MACE-MPA-0 (machine-learned potential) predicts that rhombohedral Pb2SSe in R-3m has a formation enthalpy of -0.56 eV per atom. DFT-PBEsol predicts that tetragonal CoCuIn2 in P4/mmm (remark: not the ground state) has a formation enthalpy of 0.09 eV per atom. DFT-PBEsol gives orthorhombic TaCoSi2 in Pmmm a mass density of 9.497 g/cm³, a mean nearest-neighbor separation of 2.578 Å, a lattice parameter a of 3.519 Å, a length of lattice vector b of 3.770 Å, a cell parameter along the c axis of 3.902 Å and a mean bond length between the Ta site and its 12 nearest neighbours of 2.640 Å. DFT-PBE predicts that rhombohedral MnAl2B6 in R-3m has a V/N of 8.1 A^3/atom. DFT-PBEsol gives tetragonal Pt2NCl in P-4m2 (ε_biax = -1.6% in the (001) plane) (remark: doubtful) a strain energy Es of 4.033 meV atom⁻¹. rigid-ion Morse (force field) gives sillimanite (Al2SiO5) a V/N of 10.0 A^3/atom. Experimentally, it has a volume of 10.35 Å³/atom (diffraction). DFT-PBE predicts that In2AlGaO6 in R3 (-1% biaxial strain in the (0001) plane) has a lattice parameter a of 5.212 Å, a cell parameter along the c axis of 13.90 Å, a mass density of 6.433 g/cm³, a mean nearest-neighbor separation of 1.966 Å, a shortest In nearest-neighbour distance of 2.122 Å and a distance from In to its farthest first-shell neighbor of 2.283 Å. AM05 predicts that rhombohedral Sr2LaRuO6 in R-3 has a maximum local spin moment of 1.885 Bohr magnetons.